Calculated properties

Compound & Space group & System & Functional & Result & experiment \\
\hline
CdIn2GeAs4 & I-42m & - & r2SCAN+rVV10 & formation energy from the elements -0.24 eV per atom & - \\
Mg3Mo7O24 & Pc & - & r2SCAN+U & average volume per atom 17.2 Å3/atom & - \\
Al7Ga6MoSb6As7O & P1 & - & r2SCAN+rVV10 & E_hull (compound itself excluded from the hull) 246 meV atom⁻¹ & - \\
ramsdellite TiO2 & Pnma & ion: H, by: interstitial, directions: 1 & HSE06 (on a learned potential's structures, which DFT didn't relax again where its forces were small, with any size correction from that potential's own relaxations, and in HSE06's lattice) & hydrogen interstitial migration energy along the most favorable pathway (HSE06) 0.97 eV & - \\
IrSr3O6(112) slab & P2_1/c & - & r²SCAN & surface energy σ 1.09 J m-2 & - \\
BaBiO3 & Pnma & - & PBEsol, with faces that a learned potential relaxed and DFT didn't & formation energy of a 5 nm nanoparticle from MLIP-relaxed slabs (no DFT relaxation) -1.752 eV per atom & - \\
Sn2MnNiO6 & R-3 & element: Mn & PBEsol+U+V & mean U_LR 6.61 eV; mean linear-response V (metal–ligand) 0.81 eV; d-projected weight at the valence-band maximum (VBM) within PBEsol+U+V 24 % & - \\
Ni2Ga3 & P3m1 & - & r²SCAN & average volume per atom 13.5 Å3/atom & Ni2Ga3 (P-3m1): volume = 13.89 Å³/atom (diffraction) \\
AlCo2Nd & C2/m & - & r²SCAN & average volume per atom 17.0 Å3/atom & - \\
Nb2MnCo2NiO9 & P-3 & - & r2SCAN+rVV10 & total magnetic moment per atom 0.00 μ_B/atom & - \\
MoSc22LuSe24S24 & P1 & - & HSEsol & calculated Eg 1.75 eV & - \\
Be7C2N2 & P-4m2 & - & HSE & calculated Eg 2.65 eV & - \\
ZnCu2SiTe4 & Pc & - & HSE & calculated minimum vertical gap between the valence and conduction bands 1.55 eV; bandgap calculated with spin–orbit coupling (SOC) 1.10 eV & ZnCu2SiTe4 (tetragonal, I-42m): band gap = 1.47 eV \\
PrSiC6 & P6/mmm & - & r2SCAN+rVV10 & average volume per atom 11.9 Å3/atom & - \\
Ti2BO & Cmcm & - & r²SCAN & bulk modulus B 216 GPa & - \\
Ni2V5Si & Pmm2 & - & r²SCAN & calculated Eg 0.00 eV & - \\